formula, symmetry, method, V(300 K) from r2SCAN with phonon contributions [Å³ per atom], observed
tetragonal KOH·2H₂O, P4mm, "r2SCAN+rVV10, at 300 K with vibrations", 9.10, -
PbFCl-type LaSeF, P4/nmm, "r2SCAN, at 300 K with vibrations", 20.94, -
half-Heusler ZrPtSn, -, "r2SCAN, at 300 K with vibrations", 21.77, -
orthorhombic Ru₄Pt₄Sb, Cmmm, "r2SCAN, at 300 K with vibrations", 16.00, -
monoclinic BaS₂, C2/c, "r2SCAN+rVV10, at 300 K with vibrations", 29.59, volume 29.04 Å³/atom (diffraction)
Sc2Ni2Sn, P4/mbm, "r2SCAN, at 300 K with vibrations", 17.05, volume 17.00 Å³/atom (diffraction)
monoclinic B₂O₃, Cc, "r2SCAN, at 300 K with vibrations", 12.11, B2O3 (P3121): volume 9.05 Å³/atom (diffraction)
NaRhGeO4, P-6, "r2SCAN, at 300 K with vibrations", 10.23, -